Computed values

HSE06 hybrid DFT run on BaMg2Zn2 in Cmmm (remark: without LO-TO splitting) finished: top zone-centre optical mode = 202 cm-1
PBEsol+D4 run on CsH2K in R3m finished: static dielectric constant = 7.9
HSE06 hybrid DFT run on BiSbSc2 in P63/mmc, biaxially strained by +0.5% in the (0001) plane finished: lowest optical phonon frequency at Γ (imaginary shown as negative) = 57.49 cm-1
PET-OMat-S (machine-learned potential) run on Ag2MgS4Sn in P-42m, biaxially strained by -2% in the (001) plane finished: lowest optical phonon frequency at Γ (imaginary shown as negative) = 28.29 cm-1
DSH run on Br5CdISn2 in Cm finished: calculated energy band gap = 3.74 eV
rVV10 run on Ga5In3S3Se5 in P3m1, biaxially strained by +1.5% in the (0001) plane (remark: without LO-TO splitting) finished: top zone-centre optical mode = 284 cm-1
GGA-PBEsol run on Hg6S4SeTe in P3m1 finished: C44 = 11.75 GPa, VRH Poisson's ratio = 0.378, vL (polycrystal) = 3.061 km/s, transverse elastic wave velocity in the polycrystal = 1.357 km/s, elastic Debye temperature θD = 151.3 K
GGA-PBEsol run on AlCuRu2 in Pmmm, in the Pt2CuAl lattice finished: N(E) within ~0.2 eV of EF = 1.430 states/eV per atom, avg. Fermi velocity vF = 2.934 10⁵ m/s
DFT-LDA run on MgO7Zn6 in Imm2 finished: atomic volume = 11.5 Å3/atom
GGA-PBEsol run on AlGaP2 in P-4m2, biaxially strained by -2.4% in the (110) plane finished: lowest optical phonon frequency at Γ (imaginary shown as negative) = 88.51 cm-1, average κL at room temperature = 39.07 W/m-K, in-plane (⊥ c) lattice thermal conductivity at room temperature = 44.12 W/m-K, c-axis phonon thermal conductivity κph at room temperature = 28.98 W/m-K, lattice thermal conductivity (κxx + κyy + κzz)/3 at room temperature with one isotope per element = 40.09 W/m-K
PET-OMAD-S (machine-learned potential) run on VTaNbIr in F-43m finished: vL (polycrystal) = 5.038 km/s, transverse elastic wave velocity in the polycrystal = 2.642 km/s, elastic Debye temperature θD = 354.2 K
r2SCAN meta-GGA run on gallium(III) nitride (GaN) in P42/mnm, P = 12 GPa finished: (V − V0)/V0 = -5.708 %
GGA-PBEsol run on CdHg2Se3 in Cmc21 finished: elastic Debye temperature θD = 152.7 K
GGA-PBEsol run on manganese aluminum germanide (MnAlGe) in Pnma, in the MnAlSi lattice finished: lowest optical phonon frequency at Γ (imaginary shown as negative) = 138.8 cm-1
r2SCAN meta-GGA run on In4K3Pb2RbSn2 in I4mm finished: heat of formation = -0.31 eV/atom
HSE06 hybrid DFT run on TaRu3 in P63/mmc (remark: without LO-TO splitting) finished: top zone-centre optical mode = 241 cm-1
GGA-PBEsol run on HMo2 in I41/amd finished: lowest optical phonon frequency at Γ (imaginary shown as negative) = 94.88 cm-1
GAM run on InLaLi2O4 in I-42m finished: bulk elastic modulus = 68 GPa
HSE06 hybrid DFT run on Ga3NP2 in C222, on the lattice of Al3NP2 finished: calculated lowest direct bandgap = 0.974 eV
HSE06 hybrid DFT run on AsCuGa2S2 in I-4m2, +2% uniaxial strain parallel to [100] finished: calculated lowest direct bandgap = 1.010 eV, E(ε) − E(0) = 2.772 meV/atom, stress along the uniaxial loading direction (positive for tension) = 2.174 GPa
LC-ωPBE run on In2N4ScY in P4mm finished: lowest optical phonon frequency at Γ (imaginary shown as negative) = 112.7 cm-1
GGA-PBEsol run on HfN4Ti2Zr in Pmm2 finished: atomic volume = 10.5 Å3/atom
HSE06 hybrid DFT run on Pt2Si2Yb in I4/mmm finished: heat of formation = -0.98 eV/atom
MACE-MPA-0 (machine-learned potential) run on CaGe in Cmcm, biaxially strained by -3% in the (001) plane finished: E(ε) − E(0) = 16.72 meV/atom, mean in-plane stress σ∥ (positive = tensile) = -3.829 GPa
DD-r2SCANH run on NaSSeY in Cmm2, in the YAgSSe lattice finished: calculated energy band gap = 3.44 eV
Stillinger-Weber (force field) run on CdSe3Zn2 in P31m finished: atomic volume = 24.3 Å3/atom
mBEEF run on AlPtTa in F-43m, -3.6% uniaxial strain parallel to [110] finished: E(ε) − E(0) = 17.43 meV/atom, stress along the uniaxial loading direction (positive for tension) = -8.410 GPa
PET-MAD-S 1.6+D3(BJ) (machine-learned potential) run on BaFTe2Y in P4/mmm finished: C44 = 17.14 GPa, VRH Poisson's ratio = 0.255, vL (polycrystal) = 4.165 km/s, transverse elastic wave velocity in the polycrystal = 2.390 km/s, elastic Debye temperature θD = 250.1 K
r2SCAN meta-GGA run on BeTe2Zn in P3m1 finished: hole effective mass mh* harmonically averaged over directions = 0.333 m_e
r2SCAN+D3(BJ)-ATM run on SrCO3 in R3m, +1% uniaxial strain along [1-100] (remark: without LO-TO splitting) finished: top zone-centre optical mode = 1441 cm-1; vs experiment: unstrained SrCO3 (Pnma): highest zone-centre phonon = 1546 cm⁻¹ (298 K, Raman spectroscopy)
DFT-LDA run on In2GaAlSb4 in I-4 finished: lowest optical phonon frequency at Γ (imaginary shown as negative) = 45.77 cm-1
r2SCAN meta-GGA run on Ti2TaSi3 in Pmmm finished: N(E) within ~0.2 eV of EF = 0.590 states/eV per atom, orientationally averaged ρλ figure of merit = 8.386 10⁻¹⁶ Ω m²